DFT results

At the DFT (PBE) level, a sheet of ordered Ga$_{0.5}$In$_{0.5}$SbTe$_3$ (remark: doubtful) shows an ionization energy of 4.66 eV.
When CaF2 (Fm-3m) is measured, the highest zone-centre phonon is 323 cm⁻¹ (fluorite, single crystal, 300 K, Raman spectroscopy). At the DFT (PBE) level, CaF2 (space group Fm-3m) (remark: without LO-TO splitting) shows a highest zone-center phonon frequency of 307 cm-1.
At the rev-vdW-DF2 level, hexagonal MoSe$_4$V (space group P$\bar{6}$m2) shows a largest spin moment on one atom of 0.787 μB.
According to MACE-MPA-0 (machine-learned potential), orthorhombic tungsten trioxide (space group Cmcm) (+1.2% uniaxial deformation along [001]) has an energy relative to the unstrained cell of 2.810 meV/atom and a uniaxial stress, positive in tension of 5.222 GPa.
At the PBE0@PBE level, K2BiSbO6 (space group R3) (-1.5% biaxial strain in the (10-10) plane) shows a calculated band gap of 3.61 eV.
Experimentally, PbTiO3 (tetragonal perovskite, P4mm) has a bulk modulus of 88 GPa (single crystal, Brillouin light scattering). At the r2SCAN meta-GGA level, cubic lead titanate (space group Pm$\bar{3}$m) shows a bulk modulus of 197 GPa.
At the DFT (PBE) level, monoclinic ordered NiPtGe$_{0.5}$Si$_{1.5}$ (space group Pm) (-1.6% uniaxial deformation along [010]) shows a longest distance from Si to its first shell of neighbours of 2.824 Å and a mean transverse strain of 0.608 %.
In experiments on FeO3Ti (R-3), the ordered moment is 4 μB (for Fe, approximate, neutron diffraction). According to PW91, lithium niobate-type FeO$_3$Ti has a largest spin moment on one atom of 3.612 μB.